Task: estimate the r²SCAN result for hexagonal TiWCo6 (space group P-6m2).
Answer: c33 537.5 GPa, c44 126.2 GPa, Hill-averaged Poisson ratio 0.277, longitudinal wave velocity of the polycrystalline aggregate 6.550 km/s, transverse elastic wave velocity in the polycrystal 3.640 km/s and elastic Debye temperature θD 540.0 K

Q: What does GGA-PBEsol give for delafossite CuAlO2 (space group R-3m) (under an applied pressure of 8 GPa)?
A: The c33 is 664.4 GPa, the c44 is 33.38 GPa and the Hill-averaged Poisson ratio is 0.327.

Q: What does GGA-PBEsol give for tetragonal NaZnAs (space group P4/nmm)?
A: The c33 is 67.88 GPa, the c44 is 21.52 GPa, the Hill-averaged Poisson ratio is 0.267, the longitudinal wave velocity of the polycrystalline aggregate is 4.046 km/s, the transverse elastic wave velocity in the polycrystal is 2.282 km/s and the elastic Debye temperature θD is 278.6 K.

Task: estimate the GGA-PBEsol result for CaCu5-type SrCu5.
Answer: c33 174.4 GPa, c44 44.55 GPa, Hill-averaged Poisson ratio 0.329, longitudinal wave velocity of the polycrystalline aggregate 4.429 km/s, transverse elastic wave velocity in the polycrystal 2.235 km/s and elastic Debye temperature θD 299.8 K

Q: What does BLYP give for rhombohedral KScO2 (space group R-3m)?
A: The c33 is 187.2 GPa, the c44 is 45.66 GPa, the Hill-averaged Poisson ratio is 0.233, the longitudinal wave velocity of the polycrystalline aggregate is 7.340 km/s, the transverse elastic wave velocity in the polycrystal is 4.329 km/s and the elastic Debye temperature θD is 586.5 K.

Task: estimate the GGA-PBEsol result for rhombohedral ordered Mg0.5Zn0.5O (space group R-3m).
Answer: c33 318.4 GPa, c44 69.15 GPa, Hill-averaged Poisson ratio 0.289, longitudinal wave velocity of the polycrystalline aggregate 7.339 km/s, transverse elastic wave velocity in the polycrystal 3.995 km/s and elastic Debye temperature θD 625.8 K

Task: estimate the GGA-PBEsol result for rhombohedral RbScS2 (space group R-3m).
Answer: c33 103.9 GPa, c44 32.99 GPa, Hill-averaged Poisson ratio 0.242, longitudinal wave velocity of the polycrystalline aggregate 5.268 km/s, transverse elastic wave velocity in the polycrystal 3.073 km/s and elastic Debye temperature θD 354.5 K

Task: estimate the GGA-PBEsol result for rhombohedral ordered In0.5Al0.5N (space group R-3m) ((0001)-plane biaxial strain: -1%).
Answer: c33 492.4 GPa, c44 124.8 GPa, strain energy 3.456 meV atom⁻¹, mean in-plane stress σ∥ (positive = tensile) -5.287 GPa, Hill-averaged Poisson ratio 0.240 and longitudinal wave velocity of the polycrystalline aggregate 7.841 km/s

Task: estimate the GGA-PBEsol result for tetragonal AgInS2.
Answer: c33 75.13 GPa, c44 23.08 GPa, Hill-averaged Poisson ratio 0.381, longitudinal wave velocity of the polycrystalline aggregate 4.120 km/s, transverse elastic wave velocity in the polycrystal 1.805 km/s and elastic Debye temperature θD 210.8 K
When it is measured, the Debye temperature is 201 K (chalcopyrite).

Task: estimate the GGA-PBEsol result for wurtzite ZnS (space group P63mc) (uniaxial strain ε = +1% along [0001]).
Answer: c33 150.2 GPa, c44 28.28 GPa, strain energy 0.534 meV atom⁻¹, uniaxial tensile stress (negative in compression) 1.246 GPa, Hill-averaged Poisson ratio 0.308 and longitudinal wave velocity of the polycrystalline aggregate 5.414 km/s
Measurements on unstrained ZnS (P63mc) find a C33 of 138 GPa (single crystal, ultrasonic), a C44 of 28.6 GPa and a Poisson's ratio of 0.31 (single crystal). Measurements on unstrained ZnS (phase not stated) find a longitudinal speed of sound of 5.51 km/s.

Task: estimate the GGA-PBEsol result for tetragonal Ti2VCN2 (space group I4mm).
Answer: c33 629.2 GPa, c44 181.0 GPa, Drude ħω_p (rms average over x, y and z) 5.551 eV, Drude ħω_p (ab-plane component) 6.373 eV, c-axis unscreened plasma energy 3.351 eV and direction-averaged ρλ 8.055 10⁻¹⁶ Ω m²

Task: estimate the optB88-vdW result for wurtzite CdTe (space group P63mc).
Answer: c33 64.94 GPa, c44 9.50 GPa, Hill-averaged Poisson ratio 0.377, longitudinal wave velocity of the polycrystalline aggregate 3.100 km/s, transverse elastic wave velocity in the polycrystal 1.375 km/s and elastic Debye temperature θD 139.8 K
Experimentally, CdTe (F-43m) has a Debye temperature of 160 K (calorimetric, limit T to 0 K). Experimentally, CdTe (zincblende, F-43m) has a Poisson's ratio of 0.41, a longitudinal speed of sound of 3.4 km/s (300 K) and a transverse speed of sound of 1.7 km/s (300 K).

Q: What does LDA give for tetragonal KNaTe (space group P4/nmm)?
A: The c33 is 33.60 GPa, the c44 is 9.93 GPa, the Hill-averaged Poisson ratio is 0.279, the longitudinal wave velocity of the polycrystalline aggregate is 3.297 km/s, the transverse elastic wave velocity in the polycrystal is 1.826 km/s and the elastic Debye temperature θD is 190.3 K.

Q: What does GGA-PBEsol give for chalcopyrite CuGaS2 (space group I-42d)?
A: The c33 is 119.4 GPa, the c44 is 52.41 GPa, the Hill-averaged Poisson ratio is 0.310, the longitudinal wave velocity of the polycrystalline aggregate is 5.550 km/s, the transverse elastic wave velocity in the polycrystal is 2.912 km/s and the elastic Debye temperature θD is 368.0 K.
Measurements on it find a Debye temperature of 356 K (limit T to 0 K).

Q: What does r²SCAN give for trigonal Zr2VN3 (space group P-3m1) (remark: doubtful)?
A: The c33 is 441.4 GPa, the c44 is 187.2 GPa, the Drude ħω_p (rms average over x, y and z) is 5.612 eV, the Drude ħω_p (ab-plane component) is 5.605 eV, the c-axis unscreened plasma energy is 5.625 eV and the direction-averaged ρλ is 8.602 10⁻¹⁶ Ω m².

Task: estimate the GGA-PBEsol result for trigonal Zr2HfN3 (space group P-3m1).
Answer: c33 442.2 GPa, c44 201.7 GPa, Drude ħω_p (rms average over x, y and z) 8.356 eV, Drude ħω_p (ab-plane component) 8.461 eV, c-axis unscreened plasma energy 8.144 eV and direction-averaged ρλ 7.194 10⁻¹⁶ Ω m²

Q: What does GGA-PBEsol give for tetragonal LiLuO2 (space group I41/amd)?
A: The c33 is 87.28 GPa, the c44 is 71.81 GPa, the Hill-averaged Poisson ratio is 0.256, the longitudinal wave velocity of the polycrystalline aggregate is 5.072 km/s, the transverse elastic wave velocity in the polycrystal is 2.904 km/s and the elastic Debye temperature θD is 422.6 K.

Q: What does GGA-PBEsol give for CaAl2Si2-type BaMg2As2 (space group P-3m1)?
A: The c33 is 91.54 GPa, the c44 is 40.63 GPa, the Hill-averaged Poisson ratio is 0.212, the longitudinal wave velocity of the polycrystalline aggregate is 4.763 km/s, the transverse elastic wave velocity in the polycrystal is 2.880 km/s and the elastic Debye temperature θD is 318.2 K.

Task: estimate the GGA-PBEsol result for trigonal BaAlGeH (space group P3m1).
Answer: c33 61.97 GPa, c44 43.59 GPa, Hill-averaged Poisson ratio 0.187, longitudinal wave velocity of the polycrystalline aggregate 4.658 km/s, transverse elastic wave velocity in the polycrystal 2.889 km/s and elastic Debye temperature θD 345.7 K

Q: What does GGA-PBEsol give for rhombohedral Sc2InYN4 (space group R-3m)?
A: The c33 is 368.8 GPa, the c44 is 105.3 GPa, the Hill-averaged Poisson ratio is 0.241, the longitudinal wave velocity of the polycrystalline aggregate is 7.717 km/s, the transverse elastic wave velocity in the polycrystal is 4.509 km/s and the elastic Debye temperature θD is 645.0 K.

Task: estimate the PBE+D3(BJ) result for 2H-SnS2 ((0001)-plane biaxial strain: +0.8%).
Answer: c33 29.94 GPa, c44 12.12 GPa, strain energy 1.168 meV atom⁻¹, mean in-plane stress σ∥ (positive = tensile) 1.121 GPa and Hill-averaged Poisson ratio 0.230
In experiments on unstrained SnS2 (2H (also labelled 1T), trigonal berndtite, P-3m1), the C33 is 39 GPa (single crystal, 295 K, rho*v_L^2 from time-domain Brillouin scattering velocity).

Q: What does GGA-PBEsol give for tetragonal Ga2AlN3 (space group I-4m2) ((001)-plane biaxial strain: +1%)?
A: The c33 is 253.3 GPa, the c44 is 158.4 GPa, the strain energy is 1.503 meV atom⁻¹, the mean in-plane stress σ∥ (positive = tensile) is 2.484 GPa, the Hill-averaged Poisson ratio is 0.256 and the longitudinal wave velocity of the polycrystalline aggregate is 8.010 km/s.

Task: estimate the GGA-PBEsol result for TaNbP2 (space group P4/mmm).
Answer: c33 442.8 GPa, c44 44.15 GPa, Drude ħω_p (rms average over x, y and z) 7.873 eV, Drude ħω_p (ab-plane component) 7.970 eV, c-axis unscreened plasma energy 7.676 eV and direction-averaged ρλ 5.940 10⁻¹⁶ Ω m²

Task: estimate the GGA-PBE result for ScAlN2 (space group P3m1).
Answer: c33 186.8 GPa, c44 69.53 GPa, Hill-averaged Poisson ratio 0.319, longitudinal wave velocity of the polycrystalline aggregate 8.569 km/s, transverse elastic wave velocity in the polycrystal 4.420 km/s and elastic Debye temperature θD 633.6 K